Cr3Mn3In2 in No. 99 by r2SCAN → density 6.89 g/cm^3, energy above the lowest-energy combination of other phases 67 meV atom⁻¹, E_coh per atom 3.08 eV per atom, electronic DOS g(E_F) 0.49 per eV per atom
MnO2 (manganese dioxide) in No. 205 by r2SCAN+U → site magnetic moment (max.) 2.63 Bohr magnetons, magnetic polarization J 0.00 T, FM stabilisation energy against the most favourable competing order -26 meV per magnetic atom [expt.: MnO2 (P42/mnm): ordered moment 2.34 μB (for Mn)]
CsScGeI6 in No. 216 by HSE06 → calculated energy band gap 2.59 eV
K3FeO2 in No. 92 by r2SCAN → mean atomic volume 22.2 Å³ per atom [expt.: volume 21.39 Å³/atom (diffraction)]
CuGaO3 in No. 73 by r2SCAN → net magnetic moment μ 0.00 μ_B/atom
Fe2Ni3Zn in No. 65, double counting: fixed, bands: r2scan, kelvin: 600 by r2SCAN+DMFT at 600 K with a fixed double counting → magnetic-ion share of the DMFT DOS at the gap edge where that share is smaller (0 if gapless or if a wide band sets the gap) 0.00 %, site-averaged persistent magnetic moment μ_Fe in DMFT 2.30 Bohr magnetons
CsK2Sb in Fm-3m by r2SCAN → density 3.43 g/cm^3, energy above the lowest-energy combination of other phases -14 meV atom⁻¹, E_coh per atom 1.80 eV per atom
Li2Fe(O2)(PO4) in No. 11 by r2SCAN+U → density 3.30 g/cm^3
Ba4SnIr2O12 in R-3m, (0001) surface by r2SCAN → ionization energy 4.27 eV
Ba3V2O7 in No. 11 by r2SCAN → density 5.91 g/cm^3, energy above the lowest-energy combination of other phases 50 meV atom⁻¹, E_coh per atom 5.91 eV per atom
LiMg7Fe8Ge8 in P4mm by r2SCAN → shear modulus μ 43 GPa, Young's modulus 108 GPa
SrLaFe2HO5 in No. 123 by r2SCAN+U → E_form -2.30 eV per atom
LaTa5N4 in No. 12 by r2SCAN → mean atomic volume 13.7 Å³ per atom
Zn5Fe5GaGeS16 in No. 1 by r2SCAN → mean atomic volume 21.4 Å³ per atom
W2RuSi3 in No. 62 by r2SCAN → density 10.58 g/cm^3, energy above the lowest-energy combination of other phases 165 meV atom⁻¹, E_coh per atom 6.25 eV per atom, electronic DOS g(E_F) 0.71 per eV per atom
CoFe3In3SnO12 in No. 186 by r2SCAN+U → density 6.17 g/cm^3, energy above the lowest-energy combination of other phases 27 meV atom⁻¹
La2PNSe4 in No. 14 by r2SCAN+rVV10 → E_form -1.46 eV per atom
Y3ZrH8 in No. 221 by r2SCAN → shear modulus μ 60 GPa, Young's modulus 149 GPa
CoSc2VN4 in No. 2 by r2SCAN → net magnetic moment μ 0.00 μ_B/atom
Bi6IrO12 in R-3, (11-20) surface by r2SCAN → ionization energy 4.60 eV
MnFe3Rh4O12 in No. 187 by r2SCAN+U → net magnetization μ₀M with unconstrained spin directions 0.00 T, net moment per magnetic atom from an unconstrained noncollinear calculation 0.00 Bohr magnetons
Si16C16HCl in P3m1 by r2SCAN → E_form -0.32 eV per atom
LuInF6 in Fm-3m by r2SCAN → E_form -3.56 eV per atom
MgV2Se3 in P-6m2 by r2SCAN+rVV10 → shear modulus μ 47 GPa, Young's modulus 118 GPa
MgBeSi2 in No. 137 by r2SCAN → calculated energy band gap 0.00 eV
CoInSn2 in No. 8 by r2SCAN → density 7.98 g/cm^3, energy above the lowest-energy combination of other phases 47 meV atom⁻¹, E_coh per atom 3.37 eV per atom, electronic DOS g(E_F) 0.31 per eV per atom
Mn3O4 in I41/amd, transition: Néel by HSE06 fit to orders → Weiss temperature θ from exchange constants fitted to HSE06 spin-configuration energies -332 K [expt.: Curie-Weiss temperature -564 K (hausmannite, approximate Curie-Weiss fit at high temperature)]
Cr3Al3C in Fd-3m by PBEsol → E_form 0.01 eV per atom
AlTi2N3 in No. 194 by r2SCAN → mean atomic volume 9.2 Å³ per atom
Zr3Cu5 in P4/mmm by r2SCAN (remark: the magnetic order is undecided) → net magnetic moment μ 0.00 μ_B/atom
(02-21) FeRu surface in No. 166 by r2SCAN → surface energy 2.51 J/m^2
Ag2TaNbTe5 in No. 1 by r2SCAN+rVV10 → E_form -0.27 eV per atom